| Crystal | Space group | System | experiment | Method | Remark | Result |
|---|---|---|---|---|---|---|
| monoclinic IBr | P2$_{1}$/c | lattice parameters set to ICl values | - | rVV10 | - | ⟨d$_{NN}$⟩ 2.686 Å; Br-site bond distance averaged over the first neighbor shell 2.767 Å |
| rhombohedral TlNO$_{3}$ | R3m | - | TlNO3 (Pnma): volume = 15.61 Å³/atom (300 K, diffraction) | MACE-MPA-0 (machine-learned potential) | doubtful: it relaxed to a cell whose proportions differ from the given one's by over 8% | volume 19 Å³ per atom |
| rhombohedral Co$_{2}$NiSn$_{2}$ intermetallic | R3m | - | - | PBEsol | - | volume 14 Å³ per atom |
| tetragonal IrCuIn$_{4}$ intermetallic | P4/mmm | - | - | HSE06 | - | enthalpy of formation -0.2 eV atom⁻¹ |
| 3R beta-CuCNS | R3m | - | optical gap = 3.6 eV (β, p-type, absorption edge at 345 nm, diffuse reflectance) | PBEsol | - | calculated energy band gap 2.1 eV |
| CdPb3Se2STe | Cm | on the lattice of CdHg3Se2STe | - | r2SCAN | - | calculated minimum direct band gap 1.197 eV |
| cubic NbMoNiAl intermetallic | F$\bar{4}$3m | - | - | PET-OMat-S (machine-learned potential) | - | lowest zone-centre optic mode frequency (negative when imaginary) 167.0 1/cm |
| luzonite Cu$_{3}$AsS$_{4}$ | - | uniaxial ε_[100] = +3%, ε$_{⊥}$ = 0 | unstrained Cu3AsS4 (I-42m): band gap = 1.2 eV | PBEsol | - | calculated energy band gap 0.0 eV |
| L12 PtNi$_{3}$ | Pm$\bar{3}$m | ε$_{biax}$ = -2% in the (110) plane | unstrained PtNi3 (Cu3Au type, Pm-3m): saturation moment per atom = 0.415 μB (0 K, ordered state) | PBEsol | - | total magnetic moment per atom 0.6 μB/atom |
| tetragonal rubidium lithium cadmium sulfide RbLiCdS$_{2}$ | I$\bar{4}$m2 | - | - | HSE06 | - | calculated energy band gap 3.0 eV |
| rhombohedral Sr$_{2}$PAt | R$\bar{3}$m | - | - | PBEsol | - | average ε$_{∞}$ 6.314; static refractive index n(0) averaged over directions 2.513; birefringence Δn (n$_{e}$ − n$_{o}$) -0.058 |
| cubic titanium oxide TiO$_{2}$ | Fd$\bar{3}$m | - | TiO2 (P42/mnm): volume = 10.41 Å³/atom (diffraction) | PBEsol | - | volume 12 Å³ per atom |
| hexagonal ordered W$_{0.5}$Mo$_{0.5}$S$_{2}$ | P$\bar{6}$m2 | uniaxial strain ∥ [11$\bar{2}$0]: -1% | unstrained W0.5Mo0.5S2 (alloy, P63/mmc): smallest direct gap = 1.92 eV (80 K, reflectance) | HSE06+D3(BJ) | - | calculated minimum direct band gap 1.977 eV |
| tetragonal CeTeCl | P4/nmm | - | - | PBEsol | - | cell length a 4.406 Å; c 8.136 Å; mass density 6.374 g/cm^3; ⟨d$_{NN}$⟩ 3.039 Å |
| hexagonal HfAu$_{5}$ intermetallic | P$\bar{6}$2m | - | - | r2SCAN | - | electron-phonon resistivity at 300 K 25 μΩ·cm |
| orthorhombic CsRbH$_{2}$Po$_{2}$ | Amm2 | - | - | r2SCAN | - | volume 36 Å³ per atom |